DFT results

## HfMoSn2S8 (C2/m), +0.75% biaxial strain in the (010) plane
DFT (PBEsol) results
remark: without LO-TO splitting
highest Γ-point phonon frequency: 335 cm^-1

## Zn6S5Te (#8), [010] axis strained uniaxially by +2%
r2SCAN meta-GGA results
remark: without LO-TO splitting
highest Γ-point phonon frequency: 335 cm^-1

## SnSi2 (#119), at 6 GPa
DFT (PBEsol) results
remark: without LO-TO splitting
highest Γ-point phonon frequency: 479 cm^-1

## Ga4PAs2Sb (#38)
GFN1-xTB (tight binding) results
remark: without LO-TO splitting
highest Γ-point phonon frequency: 283 cm^-1

## RbPdH3 (#194)
HSE06 hybrid DFT results
remark: without LO-TO splitting
highest Γ-point phonon frequency: 1451 cm^-1

## VInSbF6 (#143), +1% isotropic strain within the (0001) plane
r2SCAN+rVV10 results
remark: without LO-TO splitting
highest Γ-point phonon frequency: 457 cm^-1

## Hg2SSe (#26)
DFT (PBEsol) results
remark: without LO-TO splitting
highest Γ-point phonon frequency: 259 cm^-1

## PbSi7C2Ge6 (#44)
MACE-MPA-0 (machine-learned potential) results
remark: without LO-TO splitting
highest Γ-point phonon frequency: 483 cm^-1

## MgZr2O5 (#63)
PET-MAD-S 1.6 (machine-learned potential) results
remark: without LO-TO splitting
highest Γ-point phonon frequency: 733 cm^-1

## LiMgBi (P63mc)
DFT (PBEsol) results
remark: without LO-TO splitting
highest Γ-point phonon frequency: 254 cm^-1

## Ti2CuPd5 (#139), (001) plane strained biaxially by -3.6%, remaining dimensions unchanged
CHGNet 0.3.0 (machine-learned potential) results
remark: without LO-TO splitting
highest Γ-point phonon frequency: 257 cm^-1

## Cd4MgS5 (#119)
SevenNet-l3i5 (machine-learned potential) results
remark: without LO-TO splitting
highest Γ-point phonon frequency: 331 cm^-1

## Na2RuBr6 (Fm-3m)
SevenNet-l3i5 (machine-learned potential) results
remark: without LO-TO splitting
highest Γ-point phonon frequency: 233 cm^-1

## BaPt2As (#122)
PET-OMat-S (machine-learned potential) results
remark: without LO-TO splitting
highest Γ-point phonon frequency: 305 cm^-1

## MoRu3Al2 (#123)
SevenNet-l3i5 (machine-learned potential) results
remark: without LO-TO splitting
highest Γ-point phonon frequency: 342 cm^-1

## CoAgTe4 (#10), at 1 GPa
HISS results
remark: without LO-TO splitting
highest Γ-point phonon frequency: 266 cm^-1

## AgSiF6 (P-1)
MACE-MPA-0 (machine-learned potential) results
remark: without LO-TO splitting
highest Γ-point phonon frequency: 747 cm^-1

## monoclinic tungsten diphosphide, [100] axis strained uniaxially by +1.5%
r2SCAN meta-GGA results
remark: without LO-TO splitting
highest Γ-point phonon frequency: 466 cm^-1
lab value: unstrained WP2 (C2/m): highest zone-centre phonon 508 cm⁻¹ (single crystal, Raman scattering)

## In3Al3Sb2As4 (#156)
r2SCAN meta-GGA results
remark: without LO-TO splitting
highest Γ-point phonon frequency: 368 cm^-1

## silica (#182)
HSE06 hybrid DFT results
remark: without LO-TO splitting
highest Γ-point phonon frequency: 1270 cm^-1
lab value: SiO2 (P42/mnm): highest zone-centre phonon 966.2 cm⁻¹ (Raman)

## SbS (#164)
vdW-DF3-opt1 results
remark: without LO-TO splitting
highest Γ-point phonon frequency: 264 cm^-1

## Ge3CO8 (P1), on the lattice of Si3CO8
r2SCAN meta-GGA results
remark: without LO-TO splitting
highest Γ-point phonon frequency: 1113 cm^-1

## Cu2Al (#139), cell parameters taken from Au2Al
vdW-DF3-opt2 results
remark: without LO-TO splitting
highest Γ-point phonon frequency: 138 cm^-1

## BaMgCd (#187), cell parameters taken from BaMgAg
DFT (PBEsol) results
remark: without LO-TO splitting
highest Γ-point phonon frequency: 230 cm^-1

## LaScPt2Zn (I-4m2), +3% biaxial strain in the (001) plane, other dimensions held
HSEsol results
remark: without LO-TO splitting
highest Γ-point phonon frequency: 227 cm^-1

## ZnCd3SSe2Te (#8)
HSE06 hybrid DFT results
remark: without LO-TO splitting
highest Γ-point phonon frequency: 263 cm^-1

## BiRhI6 (#5), [100] axis strained uniaxially by -2.25%
r2SCAN+D3(BJ) results
remark: without LO-TO splitting
highest Γ-point phonon frequency: 200 cm^-1

## Ga4Al2PSb5 (#156)
DFT (PBEsol) results
remark: without LO-TO splitting
highest Γ-point phonon frequency: 346 cm^-1

## InAl3P4 (#121)
r2SCAN meta-GGA results
remark: without LO-TO splitting
highest Γ-point phonon frequency: 448 cm^-1

## AgYTe2 (R3m)
vdW-DF-C09 results
remark: without LO-TO splitting
highest Γ-point phonon frequency: 219 cm^-1

## N (P42/mnm), at 1 GPa
r2SCAN+D3(BJ) results
remark: without LO-TO splitting
highest Γ-point phonon frequency: 2417 cm^-1
lab value: N2 (Pa-3) at ambient pressure: highest zone-centre phonon 2328 cm⁻¹ (Raman)

## CdSiBi2 (#122)
PET-OMAD-S (machine-learned potential) results
remark: without LO-TO splitting
highest Γ-point phonon frequency: 285 cm^-1